| Crystal | Space group | Case | Method | Remark | Total (electronic + ionic) dielectric constant | measured |
|---|---|---|---|---|---|---|
| AlN | - | - | PBEsol | - | 8.5 | static permittivity 9.1 (hexagonal) |
| ordered In<sub>0.25</sub>Ga<sub>0.75</sub>N | Pm, no. 6 | uniaxial strain ε = -2% along [010] | PBE | doubtful | 12.8 | - |
| NaTaO<sub>3</sub> | R3c, no. 161 | - | PBEsol | - | 138.3 | NaTaO3 (Pnma): static permittivity 113.8 (polycrystal, microwave measurement at 3.52 GHz) |
| rhombohedral Al<sub>4</sub>C<sub>3</sub> | - | +3% (0001) biaxial strain, out-of-plane dimension fixed | PBEsol | - | 20.1 | - |